At the SevenNet-0 (machine-learned potential) level, Ba₂ZnS₃ in P-6 shows a C44 of 6.77 GPa, a Poisson's ratio ν_H in the Hill approximation of 0.344, a longitudinal sound speed in the polycrystalline material of 3.374 km s⁻¹, a polycrystalline transverse sound velocity of 1.645 km s⁻¹ and a Debye temperature Θ_D from the average sound velocity of 164.1 K.
At the PET-OMAD-S (machine-learned potential) level, Hf₂Rh₃Zn₃ in P4mm shows a C44 of 60.66 GPa.
According to GGA-PBE, Eu3CoO4 in Pm-3m has a C44 of 45.31 GPa, a maximum local spin moment of 6.405 Bohr magnetons, a Poisson's ratio ν_H in the Hill approximation of 0.279, a longitudinal sound speed in the polycrystalline material of 4.743 km s⁻¹, a polycrystalline transverse sound velocity of 2.626 km s⁻¹ and a Debye temperature Θ_D from the average sound velocity of 354.6 K.
At the PET-OMat-S (machine-learned potential) level, Ti₆GaAlC₂ in P4/mmm shows a C44 of 80.68 GPa.
According to GGA-PBEsol, Ti₃Mo₃C₂O₄ in P-3m1 has a C44 of 121.6 GPa, a Poisson's ratio ν_H in the Hill approximation of 0.278, a longitudinal sound speed in the polycrystalline material of 8.008 km s⁻¹, a polycrystalline transverse sound velocity of 4.441 km s⁻¹ and a Debye temperature Θ_D from the average sound velocity of 681.8 K.
According to SevenNet-l3i5 (machine-learned potential), MoHfCN in P4/mmm has a C44 of 70.70 GPa, a Poisson's ratio ν_H in the Hill approximation of 0.330, a longitudinal sound speed in the polycrystalline material of 6.207 km s⁻¹, a polycrystalline transverse sound velocity of 3.124 km s⁻¹ and a Debye temperature Θ_D from the average sound velocity of 463.6 K.
According to PBE+D3, rock-salt lutetium monosulfide has a C44 of 20.43 GPa.
At the MACE-MPA-0 (machine-learned potential) level, CuCo3PtNi3 in P-4m2 shows a C44 of 135.6 GPa, a Poisson's ratio ν_H in the Hill approximation of 0.282, a longitudinal sound speed in the polycrystalline material of 5.611 km s⁻¹, a polycrystalline transverse sound velocity of 3.091 km s⁻¹ and a Debye temperature Θ_D from the average sound velocity of 451.1 K.
At the PET-MAD-S 1.6 (machine-learned potential) level, Ga₂PAs in P3m1 shows a C44 of 36.83 GPa, a Poisson's ratio ν_H in the Hill approximation of 0.239, a H_V (empirical estimate) of 6.754 GPa, a longitudinal sound speed in the polycrystalline material of 5.245 km s⁻¹, a polycrystalline transverse sound velocity of 3.073 km s⁻¹ and a Debye temperature Θ_D from the average sound velocity of 364.8 K.
As measured, SiO2 (P3221) has a C44 of 57.8 GPa (α (trigonal), single crystal, 298 K), a Poisson's ratio of 0.078 (α-quartz, 293 K, adiabatic, Hill average from single-crystal elastic constants, resonance), a longitudinal speed of sound of 5970 m/s (quartz, mean over crystal orientations), a transverse speed of sound of 4.09 km/s (295 K, Voigt-Reuss-Hill average of measured elastic constants) and a Debye temperature of 558 K (α-quartz, low-temperature limit). According to MACE-MPA-0 (machine-learned potential), α-quartz silicon(IV) oxide in P3₂21 has a C44 of 52.24 GPa, a Poisson's ratio ν_H in the Hill approximation of 0.069, a longitudinal sound speed in the polycrystalline material of 6.064 km s⁻¹, a polycrystalline transverse sound velocity of 4.127 km s⁻¹ and a Debye temperature Θ_D from the average sound velocity of 564.4 K.
At the MACE-MPA-0 (machine-learned potential) level, PbGeSeTe in R3m shows a C44 of 17.11 GPa, a Poisson's ratio ν_H in the Hill approximation of 0.285, a longitudinal sound speed in the polycrystalline material of 2.718 km s⁻¹, a polycrystalline transverse sound velocity of 1.489 km s⁻¹ and a Debye temperature Θ_D from the average sound velocity of 160.2 K.
In the lab, TiO2 (P42/mnm) shows a C44 of 124.4 GPa (rutile, single crystal, 298 K, adiabatic), a Poisson's ratio of 0.28 (rutile), a longitudinal speed of sound of 9.26 km/s (rutile, polycrystal, Hill average from single-crystal data), a transverse speed of sound of 5.137 km/s (rutile, single crystal, 298 K, Hill average from single-crystal constants, ultrasonic pulse) and a Debye temperature of 726 K (rutile). At the rigid-ion Morse (force field) level, rutile titanium(IV) oxide shows a C44 of 134.8 GPa, a Poisson's ratio ν_H in the Hill approximation of 0.257, a longitudinal sound speed in the polycrystalline material of 9.762 km s⁻¹, a polycrystalline transverse sound velocity of 5.583 km s⁻¹ and a Debye temperature Θ_D from the average sound velocity of 844.3 K.
According to MACE-MPA-0 (machine-learned potential), RuCo2Pt3Ni2 in P4mm has a C44 of 126.2 GPa.
At the MACE-MPA-0 (machine-learned potential) level, Ir₂NiCu in I4/mmm shows a C44 of 141.8 GPa, a Poisson's ratio ν_H in the Hill approximation of 0.331, a longitudinal sound speed in the polycrystalline material of 4.864 km s⁻¹, a polycrystalline transverse sound velocity of 2.444 km s⁻¹ and a Debye temperature Θ_D from the average sound velocity of 347.0 K.
At the MACE-MPA-0+D3(BJ) (machine-learned potential) level, Sc₂InGaO₆ in P-3m1 shows a C44 of 65.58 GPa, a Poisson's ratio ν_H in the Hill approximation of 0.370, a longitudinal sound speed in the polycrystalline material of 6.551 km s⁻¹, a polycrystalline transverse sound velocity of 2.980 km s⁻¹ and a Debye temperature Θ_D from the average sound velocity of 432.6 K.
At the MACE-MPA-0 (machine-learned potential) level, DyTlSeTe in R3m shows a C44 of 20.32 GPa, a Poisson's ratio ν_H in the Hill approximation of 0.248, a longitudinal sound speed in the polycrystalline material of 2.833 km s⁻¹, a polycrystalline transverse sound velocity of 1.641 km s⁻¹ and a Debye temperature Θ_D from the average sound velocity of 169.8 K.
According to GGA-PBEsol, SiSn in P63mc has a C44 of 30.58 GPa, a Poisson's ratio ν_H in the Hill approximation of 0.242, a H_V (empirical estimate) of 5.801 GPa, a longitudinal sound speed in the polycrystalline material of 4.993 km s⁻¹, a polycrystalline transverse sound velocity of 2.912 km s⁻¹ and a Debye temperature Θ_D from the average sound velocity of 320.9 K.
Experimentally, Fe (Im-3m) has a longitudinal speed of sound of 5.95 km/s (polycrystal, 295 K) and a transverse speed of sound of 3.24 km/s (polycrystal, 295 K). Experimentally, Fe (α, Im-3m) has a Poisson's ratio of 0.29 (298 K) and a Debye temperature of 470 K. At the GGA-PBEsol level, elemental iron (Fe) in Fm-3m (remark: doubtful) shows a C44 of 272.6 GPa, a Poisson's ratio ν_H in the Hill approximation of 0.248, a longitudinal sound speed in the polycrystalline material of 7.877 km s⁻¹, a polycrystalline transverse sound velocity of 4.562 km s⁻¹ and a Debye temperature Θ_D from the average sound velocity of 699.8 K.
At the PBE+D4+SOC level, InTe in P63/mmc shows a C44 of 9.52 GPa and a Poisson's ratio ν_H in the Hill approximation of 0.266.
At the PET-MAD-S 1.6 (machine-learned potential) level, Cd4MgSe5 in I-4m2 shows a C44 of 23.31 GPa, a Poisson's ratio ν_H in the Hill approximation of 0.349, a longitudinal sound speed in the polycrystalline material of 3.692 km s⁻¹, a polycrystalline transverse sound velocity of 1.780 km s⁻¹ and a Debye temperature Θ_D from the average sound velocity of 195.5 K.
According to PET-OMat-S (machine-learned potential), HfV in P-6m2 has a C44 of 16.79 GPa.
At the PET-OMAD-S (machine-learned potential) level, WMoO₆ in P4/mmm shows a C44 of 64.36 GPa.
Experiment gives LaH2 (Fm-3m) a Debye temperature of 243 K. According to GGA-PBE, fluorite-type lanthanum dihydride has a C44 of 47.22 GPa, a Poisson's ratio ν_H in the Hill approximation of 0.272, a longitudinal sound speed in the polycrystalline material of 4.553 km s⁻¹, a polycrystalline transverse sound velocity of 2.549 km s⁻¹ and a Debye temperature Θ_D from the average sound velocity of 341.9 K.
At the GGA-PBE level, Sc6Cr2CN in Fm-3m shows a C44 of 57.30 GPa and a maximum local spin moment of 3.894 Bohr magnetons.